First-principles data

DFT-HSE06 gives MnIrCoGe [F-43m] a volume of 13 Å³/atom. DFT-HSE06 predicts that Sr₄AuZn₃ [Pmm2] ((001) in-plane biaxial strain of -1%) has a volume of 32 Å³/atom. rev-vdW-DF2 predicts that WSnS₂Se₂ [R3m] (at p = 3 GPa) has a volume of 20 Å³/atom. DFT-HSE06 predicts that CaLaSe2 [P4/mmm] (+1.5% biaxial strain in the (001) plane) has a volume of 28 Å³/atom. DFT-r2SCAN gives Ba₂FeCu₃Ga₁₀ [Cm] (at p = 2.5 GPa) a volume of 18 Å³/atom. DFT-r2SCAN gives AgCd₂GaS₄ [Pm] a volume of 24 Å³/atom. In experiments on AgCd2GaS4 (Pmn21), the volume is 23.30 Å³/atom (293 K, diffraction). BEEF-vdW predicts that Ti₃Ta₇ [C2/m] has a volume of 18 Å³/atom. DFT-PBEsol predicts that ZnSnP₁₄ [Pnma] (+3% uniaxial strain parallel to [010]) has a volume of 19 Å³/atom. BLYP predicts that CuGaSi2O6 [R3] has a volume of 10 Å³/atom. DFT-r2SCAN gives In₂Al₄N₃As₃ [P3m1] a volume of 18 Å³/atom. TM gives CoNi₂Ga [P4/mmm] ((001) in-plane biaxial strain of -2%) a volume of 11 Å³/atom. rev-vdW-DF2 gives TaV₂S₄Se₂ [P3m1] a volume of 19 Å³/atom. PET-OMAD-S (machine-learned potential) predicts that AlNi₂Cu₅ [C2/m] (at p = 10 GPa) has a volume of 11 Å³/atom. MACE-MPA-0 (machine-learned potential) predicts that URe₂ [Cmcm] ((001) in-plane biaxial strain of +1%) has a volume of 18 Å³/atom. In experiments on unstrained URe2 (Cmcm), the volume is 18.12 Å³/atom (diffraction). DFT-PBEsol predicts that LiCa2AgCl6 [R3] has a volume of 24 Å³/atom. HSE06+D3(BJ) gives C12H12S4 [P21/c] (at 6 GPa) a volume of 8 Å³/atom. Measurements on C12H12S4 (P21/c) at ambient pressure find a volume of 10.66 Å³/atom (296 K, diffraction). DFT-PBEsol gives ReNi₇ [Fm-3m] a volume of 11 Å³/atom. vdW-DF3-opt2 gives In₅Ga₃As₅Sb₃ [R3m] ((0001) in-plane biaxial strain of +2.4%) a volume of 30 Å³/atom. DFT-PBEsol gives Sn₃Ge₂Si₇ [P3m1] a volume of 24 Å³/atom. PET-OMat-S (machine-learned potential) gives Li2PtAl [F-43m] a volume of 14 Å³/atom. Experimentally, it has a volume of 13.47 Å³/atom (diffraction). r2SCAN+rVV10+SOC predicts that CCl3F3Ge [C2/m] has a volume of 21 Å³/atom. DFT-r2SCAN predicts that V3Co [Pm-3n] has a volume of 12 Å³/atom. r2SCAN+rVV10 predicts that C18H19F2FeN6O3S2 [Cc] has a volume of 10 Å³/atom. DFT-HSE06 gives Mg₂Zn₃S₂Te₃ [R3m] (-3% uniaxial strain parallel to [1-100]) a volume of 26 Å³/atom. DFT-PBEsol gives ThBi [P6₃/mmc] a volume of 34 Å³/atom. r2SCAN+SOC gives NaAu3ZrTe4 [P-42m] (-2.4% biaxial strain in the (100) plane) a volume of 30 Å³/atom. SevenNet-l3i5 (machine-learned potential) predicts that CdZn₃SnO₆ [R3m] has a volume of 13 Å³/atom. MACE-MPA-0 (machine-learned potential) predicts that CdGeZn₂O₄ [P2/m] has a volume of 12 Å³/atom. PET-OMat-S (machine-learned potential) gives CdGePAs [I2₁2₁2₁] a volume of 25 Å³/atom. DFT-r2SCAN predicts that Au₃AsSe₃ [R3c] has a volume of 24 Å³/atom. DFT-r2SCAN gives Mn6FeInO2 [Fm-3m] (-3.6% biaxial strain in the (001) plane) a volume of 13 Å³/atom. CHGNet 0.3.0 (machine-learned potential) predicts that 2H-ZnS has a volume of 20 Å³/atom. In the lab, ZnS (P63mc) shows a volume of 19.81 Å³/atom (diffraction).